{"compound": "AlAsGaSb", "space_group": "Pmm2", "system": "[100] axis strained uniaxially by -2%", "method": "GGA-PBE", "unit cell dimension a [Å]": 4.147, "unit cell dimension b [Å]": 4.244, "unit-cell parameter c [Å]": 6.024, "crystal density [g cm⁻³]": 4.595, "average nearest-neighbor distance [Å]": 2.546, "shortest Al–neighbor distance in the first coordination shell [Å]": 2.503}
{"compound": "In2S5Zn2", "space_group": "P-3m1", "method": "LDA", "E_f [eV per atom]": -0.6}
{"compound": "Hg2STe", "space_group": "R3m", "method": "WC", "density of states within about 0.2 eV of the Fermi energy [states/eV per atom]": 0.082}
{"compound": "AsNb", "space_group": "I41md", "system": "-1% (001) biaxial strain", "method": "GGA-PBEsol", "remark": "without LO-TO splitting", "top zone-centre optical mode [cm^-1]": 277, "expt.": "unstrained AsNb (body-centred tetragonal, non-centrosymmetric (C4v), I41md): highest zone-centre phonon = 275 cm⁻¹ (single crystal, 300 K, Raman spectroscopy)"}
{"compound": "MgPdZn2", "space_group": "Fm-3m", "method": "PET-OMat-S (machine-learned potential)", "remark": "without LO-TO splitting", "top zone-centre optical mode [cm^-1]": 256}
{"compound": "α-LiAlO2", "space_group": "R-3m", "method": "GGA-PBEsol", "average high-frequency dielectric constant": 3.110, "static refractive index n(0) averaged over directions": 1.763, "signed birefringence (n_ε − n_ω)": -0.054, "expt.": "LiAlO2 (phase not stated): refractive index = 1.6038 (at 589 nm, least principal value)"}
{"compound": "GeSi3O8", "space_group": "Cmmm", "system": "-0.5% biaxial strain in the (001) plane", "method": "HSE06@PBE", "theoretical smallest direct gap [eV]": 5.998}
{"compound": "O10Ti2Zr3", "space_group": "C2/m", "method": "GGA-PBEsol", "E_f [eV per atom]": -3.3}
{"compound": "C5Nb2Ta2W", "space_group": "Imm2", "method": "GGA-PBEsol", "remark": "doubtful: it includes the strain energy of another functional's geometry", "E_f [eV per atom]": -0.5}
{"compound": "C4Si3Ti", "space_group": "P3m1", "method": "r2SCAN0", "theoretical E_gap [eV]": 2.4}
{"compound": "GeO4Sn", "space_group": "I-4m2", "system": "[001] axis strained uniaxially by +1.2%", "method": "HSE06@PBE", "theoretical smallest direct gap [eV]": 3.102}
{"compound": "MgO2Zn", "space_group": "P3m1", "system": "+1.6% (0001) biaxial strain", "method": "PET-MAD-S 1.6 (machine-learned potential)", "elastic strain energy [meV/atom]": 3.642, "avg. in-plane stress (+ = tension) [GPa]": 2.988}